First-principles data

| formula | symmetry | case | theory | result | expt. |
|---|---|---|---|---|---|
| PbHgF6 | No. 38 | - | r²SCAN | formation energy -1.82 eV/atom | - |
| BaCaTe2 | R-3m | - | GGA-PBE | formation energy -1.71 eV/atom | - |
| GdTiC2 | No. 166 | - | GGA-PBE | volume 13.2 Å³/atom | - |
| Li2BaSiSe4 | No. 121 | - | HSE | calculated band gap 2.81 eV | band gap = 2.47 eV (tetragonal) |
| Cs7Na5Se4 | No. 216 | - | GGA-PBE | formation energy -0.68 eV/atom | - |
| AgBS3 | No. 14 | - | GGA-PBEsol | formation energy -0.25 eV/atom | - |
| tetragonal RbCrF3 perovskite | - | - | r2SCAN+U | largest atomic moment 3.10 μB; magnetisation 0.00 T | - |
| Ba2CuPdO4 | No. 47 | - | r²SCAN | formation energy -1.77 eV/atom | - |
| Ce2AsO2 | No. 194 | - | r²SCAN | formation energy -2.94 eV/atom | - |
| VCl2·2H2O | No. 12 | - | r2SCAN+rVV10 | calculated least direct gap 2.33 eV | - |
| fluorite-type UN2 | - | - | GGA-PBE | net magnetic moment 0.00 μB/atom | - |
| Hf6FeGa2 | P-62m | no spin | r²SCAN | shear modulus 59 GPa; Young's modulus 152 GPa | - |
| BeMnAlO4 | Pnma | - | r2SCAN+U | density 4.20 g/cm³ | - |
| Tl2CuF4 | No. 64 | - | constrained RPA (on PBEsol's bands without spin) | repulsion U in the frontier d bands by constrained RPA 2.3 eV; ratio U/W of the frontier d bands by constrained RPA 5.66; ratio of the cost of moving an electron between two ions to its orbitals' spread by hopping 6.04 | - |
| OH2I2 | C2/m | no spin | r2SCAN+D4 | calculated band gap 1.87 eV | - |
| CsAlGe3O8 | No. 164 | - | r2SCAN+rVV10 | density 4.17 g/cm³; energy above competing phases 74 meV/atom; cohesive energy 5.20 eV/atom | - |
| Li2PbO3 | No. 71 | - | r²SCAN | volume 10.6 Å³/atom | - |
| K35F37 | No. 2 | - | r2SCAN+rVV10 | formation energy -2.88 eV/atom | - |
| wolframite-type MgMoO4 | - | - | HSE | calculated least direct gap 3.95 eV | MgMoO4 (C2/m): optical gap = 4.97 eV (the energy at which the edge's Urbach tails converge, from 100 to 500 K, by optical absorption, on a single crystal) |
| Na3Ti4O9 | C2/m | - | r²SCAN | formation energy -2.86 eV/atom | - |
| RbLaSe2 | No. 166 | - | HSE | calculated least direct gap 3.38 eV | - |
| rutile PtO2 | No. 136 | - | HSE06+D3 | net magnetic moment 0.00 μB/atom | - |
| clinopyroxene SrMnGe2O6 | - | - | r2SCAN+U | largest atomic moment 4.25 μB; magnetisation 0.00 T; lead of parallel spins over the best other order -5 meV per magnetic atom | - |
| CaMnIrO6 | No. 149 | - | r2SCAN+U | volume 12.2 Å³/atom | - |